Ag4Se5Te (No. 2) / hybrid DFT (HSE06) / calculated lowest direct bandgap: 0.88 eV / calculated Eg (with SOC): 0.53 eV
CaMgO4Si olivine / hybrid DFT (HSE06) / calculated lowest direct bandgap: 6.55 eV
ZnGeTeO6 (P42nm) / hybrid DFT (HSE06) / calculated lowest direct bandgap: 2.65 eV
AsGe2P3Zn2 (No. 5) / hybrid DFT (HSE06) / calculated lowest direct bandgap: 1.94 eV / ρ_calc: 4.44 g/cm^3 / ΔE vs. competing phases: 4 meV per atom
GeS2 (No. 15) / hybrid DFT (HSE06) / calculated lowest direct bandgap: 2.84 eV
In2O4Sr (No. 62) / DFT (r2SCAN) / calculated lowest direct bandgap: 2.64 eV; vs experiment: band gap = 3.6 eV (tunnel structure)
As2Se3 (Pnma) / HSE06+D3 / calculated lowest direct bandgap: 1.28 eV / calculated Eg (with SOC): 1.16 eV / ρ_calc: 5.62 g/cm^3 / ΔE vs. competing phases: 23 meV per atom; vs experiment: As2Se3 (amorphous): optical gap = 1.76 eV (Tauc plot), density = 4.62 g/cm³ (290 K); As2Se3 (phase not stated): smallest direct gap = 2.2 eV (single crystal, optical absorption and photoconduction)
Al4Sb3As (I-42m) / hybrid DFT (HSE06) / calculated lowest direct bandgap: 1.67 eV
monoclinic O6Sr2WZn / hybrid DFT (HSE06) / calculated lowest direct bandgap: 4.79 eV
AgInMgSe3 (No. 20) / hybrid DFT (HSE06) / calculated lowest direct bandgap: 1.72 eV
BaEuO6Zr2 (No. 123) / hybrid DFT (HSE06) / calculated lowest direct bandgap: 2.44 eV / ρ_calc: 6.53 g/cm^3 / ΔE vs. competing phases: 27 meV per atom
Cu2CdSnSeS3 (Cm) / hybrid DFT (HSE06) / calculated lowest direct bandgap: 0.97 eV / calculated Eg (with SOC): 0.96 eV
Bi3ScSe6 (No. 11) / hybrid DFT (HSE06) / calculated lowest direct bandgap: 1.43 eV
Ag2S4SiZn (No. 7) / r2SCAN+rVV10 / calculated lowest direct bandgap: 2.35 eV; vs experiment: optical gap = 3.28 eV (at an unstated temperature, by diffuse reflectance spectroscopy)
Cu2MgS3SeSi (No. 31) / DFT (r2SCAN) / calculated lowest direct bandgap: 1.97 eV
Ba4O7Y2 (No. 14) / hybrid DFT (HSE06) / calculated lowest direct bandgap: 4.54 eV / calculated Eg (with SOC): 4.53 eV
Ag4K2S3 (No. 12) / hybrid DFT (HSE06) / calculated lowest direct bandgap: 0.87 eV
AlO6Sc3 (No. 146) / hybrid DFT (HSE06) / calculated lowest direct bandgap: 6.37 eV
Bi2O6S (No. 15) / hybrid DFT (HSE06) / calculated lowest direct bandgap: 4.33 eV / calculated Eg (with SOC): 3.37 eV
ZnScGaO4 (R3m) / hybrid DFT (HSE06) / calculated lowest direct bandgap: 4.21 eV / ρ_calc: 5.13 g/cm^3 / ΔE vs. competing phases: 34 meV per atom
SSeW (No. 164) / hybrid DFT (HSE06) / calculated lowest direct bandgap: 2.15 eV / calculated Eg (with SOC): 1.29 eV; vs experiment: SSeW (P3m1): optical gap = 1.9 eV (film, 1 layer, 0 K, photoluminescence); SSeW (alloy, P63/mmc): optical gap = 1.77 eV (1 layer, micro-photoluminescence peak)
BaN2Ti (No. 129) / hybrid DFT (HSE06) / calculated lowest direct bandgap: 1.99 eV
K3NdAs2S8 (C2/c) / hybrid DFT (HSE06) (remark: 4f levels left out) / calculated lowest direct bandgap: 2.90 eV / calculated Eg (with SOC): 2.75 eV
As2MgO6 (No. 162) / hybrid DFT (HSE06) / calculated lowest direct bandgap: 5.62 eV / ρ_calc: 5.02 g/cm^3 / ΔE vs. competing phases: -38 meV per atom